Simulation summary

When Na2Fe2OSe2 (I4/mmm, tetragonal) (parallel spins) is calculated with BLYP, the volume is 18.7 Å³/atom.
We ran GGA-PBEsol on Co2AgRu4 (Imm2, orthorhombic) and found that its volume is 13.0 Å³/atom.
We ran r2SCAN+SOC on PtPdAgGa (P4mm, tetragonal) and found that its volume is 15.3 Å³/atom.
Experiment gives C4H5F2NO2 (P21/c) at ambient pressure a volume of 9.49 Å³/atom (293 K, diffraction). When C4H5F2NO2 (P2_1/c, monoclinic) (under an applied pressure of 1.5 GPa) is calculated with r2SCAN+D3(BJ), the volume is 8.2 Å³/atom.
When Pt2CuAl (P2/m, monoclinic) (+1% [001] uniaxial strain) is calculated with EAM (force field) (remark: doubtful: it relaxed to a cell whose proportions differ from the given one's by over 8%), the volume is 14.1 Å³/atom.
We ran r²SCAN on InGa2BSb4 (P-4m2, tetragonal) and found that its volume is 27.4 Å³/atom.
When PbLaAgS2Se (Cmcm, orthorhombic) is calculated with GGA-PBEsol, the volume is 24.9 Å³/atom.
Experimentally, unstrained Cu2HgSnSe4 (I-42m) has a volume of 24.25 Å³/atom (diffraction). We ran AM05 on stannite Cu2HgSnSe4 (I-42m) (-2% biaxial strain in the (001) plane) and found that its volume is 24.8 Å³/atom.
When Cd2Sn4Se5Te (P3m1) is calculated with GGA-PBEsol, the volume is 25.8 Å³/atom.
In the lab, C6F15P (R-3) shows a volume of 12.85 Å³/atom (100 K, diffraction). When C6F15P (R-3) is calculated with HSE06+D3, the volume is 12.8 Å³/atom.
When HfVN2 (Pmmn, orthorhombic) is calculated with r²SCAN (remark: not the ground state; doubtful), the volume is 10.3 Å³/atom.
We ran r2SCAN+rVV10 on SnSTe (R-3m, rhombohedral) and found that its volume is 27.4 Å³/atom.
When CoAg8 (I4/mmm) is calculated with BEEF-vdW, the volume is 17.9 Å³/atom.
When Ti2Nb4Ni9 (C2/m) is calculated with GGA-PBEsol, the volume is 12.9 Å³/atom.
We ran MACE-MPA-0 (machine-learned potential) on Cd3ZnSSe3 (P3m1, trigonal) (+1.5% [1-100] uniaxial strain) and found that its volume is 27.7 Å³/atom.
When Ta4VW (Pmmm) is calculated with r²SCAN, the volume is 16.9 Å³/atom.
When HfZn3Ga3 (R-3m) is calculated with HSE, the volume is 18.2 Å³/atom.
When MgCdZnHgTe4 (Pmm2, orthorhombic) is calculated with AM05, the volume is 32.9 Å³/atom.
We ran r2SCAN+rVV10 on Tl2Sc2As2O (I4/mmm, tetragonal) and found that its volume is 22.5 Å³/atom.
When HgMg2S2Te (P3m1, trigonal) (+1% [0001] uniaxial strain) is calculated with r²SCAN, the volume is 27.0 Å³/atom.
When TaCo (Pm-3m, cubic) (ε_biax = -1% in the (001) plane) is calculated with GGA-PBEsol (remark: not the ground state), the volume is 14.0 Å³/atom.
We ran GGA-PBEsol on Ba2MnZnO2SeS (P3m1) (spins ferromagnetic) and found that its volume is 21.9 Å³/atom.
We ran EAM (force field) on Fe2Co9Pd (P3m1) and found that its volume is 11.6 Å³/atom.
We ran Stillinger-Weber (force field) on ZnCdHg3S2Te3 (Pm, monoclinic) (ε_biax = -1% in the (001) plane) and found that its volume is 28.3 Å³/atom.